Simulation summary

Within DFT-PBE, an Au2CuSn3(10-10) slab (P-3m1) (7.4 Å film) is found to have a work function of 4.19 eV. In the lab, HfC (Fm-3m) shows a work function of 4.63 eV. a rocksalt HfC(001) slab (11.5 Å film) was studied in DFT (LDA), where its work function equals 4.49 eV. Within DFT-PBE, Mn2AsPO8 (Amm2) is found to have a magnetic moment of 0.67 μ_B/atom. Within r2SCAN+D3(BJ), a sheet of In4TeSeS2 (Pm) (2 layers) is found to have a m_h* (harmonic average over directions) of 3.518 m_e. SnGeSeS3 (P1) was studied in PBE+D3(BJ) (remark: doubtful: it includes the strain energy of another functional's geometry), where its enthalpy of formation equals -0.38 eV atom⁻¹. Within r2SCAN+D3(BJ), hcp Ag is found to have an average DOS within approximately ±0.4 eV of the Fermi level of 0.262 states/eV per atom. Within DFT-PBE, Al-site Ge (Ge_Al) (next to 2 As and 2 P) in Al4P3As (P-4m2) (under +1.5% of biaxial strain in the (001) plane, 25% Ge) is found to have a unit cell dimension a of 3.993 Å, a lattice parameter c of 11.01 Å, an avg. dopant–NN distance (4 neighbors) of 2.456 Å and an atomic volume change ΔΩ/Ω_0 of 0.413 %. Measurements on bulk C (diamond, Fd-3m) find a smallest direct gap of 7.02 eV (single crystal, 295 K, reflectance). Within DFT-PBE, a (0001)-oriented surface of lonsdaleite (C) (P6_3/mmc) (14.6 Å film, hydrogen-capped) is found to have a theoretical E_g (direct) of 2.314 eV. A (100) film of NaHS (about 11 Å thick (on the ordered crystal's own axes), with K for the outermost Na) was studied in DFT-PBEsol, where its thickness between the outermost atoms equals 9.874 Å and its substituent–host NN distance in the slab equals 2.800 Å. Within optB86b-vdW, L21 CrCo2Al (remark: doubtful: it includes the strain energy of another functional's geometry) is found to have an enthalpy of formation of -0.23 eV atom⁻¹. Within PET-OMat-S (machine-learned potential), HfTaB4 (Immm) is found to have an enthalpy of formation of -0.85 eV atom⁻¹. Within r2SCAN+D4, the (11-20) surface of In5P3Sb2 (R3m) (8.7 Å film) is found to have an ionization potential of 5.11 eV. Within PBE0@PBE, the (11-20) surface of Sr2OS (R-3m) (3.9 Å film) is found to have an electron affinity χ of 1.37 eV. a FeCo2(0001) slab (P-3m1) (6.2 Å film) was studied in DFT-PBEsol, where its magnetic moment equals 2.04 μ_B/atom. TaNb2N3 (Amm2) was studied in DFT-PBE, where its average DOS within approximately ±0.4 eV of the Fermi level equals 0.105 states/eV per atom. Sc-site Pb (Pb_Sc) (site 2 of 2) in GeSc2Te4 (I-4m2) (1 in 10) was studied in DFT-PBE, where its unit cell dimension a equals 5.959 Å, its lattice parameter c equals 11.87 Å, its avg. dopant–NN distance (6 neighbors) equals 3.181 Å and its atomic volume change ΔΩ/Ω_0 equals 2.273 %. CsRb3Li2In2Cl12 (R3m) was studied in vdW-DF, where its average electron effective mass equals 0.79 m_e. Within DFT-PBEsol, a sheet of Hf3SeS5 is found to have an enthalpy of formation of -1.55 eV atom⁻¹. Within DFT-PBEsol, Ge-site In (In_Ge) in A15 V3Ge (1 in 8) is found to have a substitution energy E_sub of 2.10 eV. Hf3ZrMoWN6 (R3) was studied in DFT-PBEsol, where its average DOS within approximately ±0.4 eV of the Fermi level equals 0.399 states/eV per atom and its energy of mixing ΔE_mix (reference states: Hf3ZrMo2N6 and Hf3ZrW2N6, both in space group R3) equals -1.400 meV/atom. NaLiTaNbS6 (R3) was studied in DFT-PBE, where its m_h* (harmonic average over directions) equals 1.053 m_e. A neutral Y-site vacancy (V_Y) (site 1 of 2) in Y2TaNbO8 (P2) (24-atom cell, from the pure elements) was studied in DFT-PBEsol, where its defect formation energy equals 14.90 eV. A sheet of SnBiSbTe4 (R3m) (1 layer) was studied in optB88-vdW (remark: doubtful: it includes the strain energy of another functional's geometry), where its enthalpy of formation equals -0.15 eV atom⁻¹. Li2FeNi3O8 (R-3m) was studied in MACE-MPA-0 (machine-learned potential), where its volume per atom equals 9.8 Å³ per atom. Ta2WMo2 (Fmmm) was studied in DFT-PBEsol, where its enthalpy of formation equals -0.06 eV atom⁻¹. CdZnGeO4 (Pmma) was studied in DFT-HSE06, where its theoretical electronic band gap equals 2.21 eV. When bulk Bi2Te3 (R-3m) is measured, the smallest direct gap is 0.18 eV. Within HSEsol, a sheet of Bi2Te3 (R-3m) (2 layers) is found to have a theoretical E_g (direct) of 0.844 eV. Within DFT-r2SCAN, the (11-20) surface of Al2CTe (R3m) (7.2 Å film) is found to have an ionization potential of 4.80 eV. a CuPt-type PtAg(11-20) slab (5.6 Å film) was studied in DFT-PBEsol, where its surface formation energy equals 1.88 J m⁻². InGaAsSb (R3m) was studied in MACE-MPA-0 (machine-learned potential), where its volume per atom equals 30.2 Å³ per atom. Within DFT (LDA), a PdSe(11-20) slab (P6_3/mmc) (7.6 Å film) is found to have a work function of 5.32 eV. Within DFT (LDA), a sheet of BiSbSe3 (R3m) (1 layer) is found to have an electron affinity χ of 5.18 eV.